How well do first-principles methods describe hexagonal Ho(OH)3?

### Volume
| source | value | notes |
|---|---|---|
| expt. | 8.63 Å³/atom | diffraction |
| PBEsol | 8.369 Å³/atom | calculated |
| r2SCAN | 8.43 Å³/atom | calculated |
| PET-OMat-S (machine-learned potential) | 8.663 Å³/atom | calculated |

### Lattice constant c
| source | value | notes |
|---|---|---|
| expt. | 3.553 Å | - |
| expt. | 3.545 Å | hexagonal |
| PBEsol | 3.48 Å | calculated |

### Net moment
| source | value | notes |
|---|---|---|
| expt. | 1.09 μB/atom | along c, by magnetisation measurements, on a single crystal |
| r2SCAN | 0.571 μB/atom | calculated |
| HSE03 | 0.571 μB/atom | calculated |
| mTASK | 0.571 μB/atom | calculated |
| PBEsol+SOC | 0.554 μB/atom | calculated |
| HSE06 | 0.571 μB/atom | calculated |
| PBEsol | 0.571 μB/atom | calculated |